Simulation summary

Mg2CdGeO4 (Cm) / r²SCAN / density ρ 4.888 g/cm³ / mean NN distance 2.037 Å / a-axis lattice constant 4.354 Å / b 4.233 Å / lattice parameter c 10.97 Å / cell angle beta (conventional cell) 91.12 degrees
ordered ZnGe0.5Si0.5P2 (I-4, tetragonal) / r²SCAN0 / calculated E_gap 2.71 eV
MnSe4W (P2/c, monoclinic) / HSE / maximum site-projected spin moment 3.607 μ_B
9R-BaO3Ru (R-3m, rhombohedral), (0001) biaxial strain, ε = -1% / SevenNet-0 (machine-learned potential) / volume per atom 14.2 A^3/atom; vs lab value: unstrained BaO3Ru (R-3m): volume = 13.78 Å³/atom (diffraction)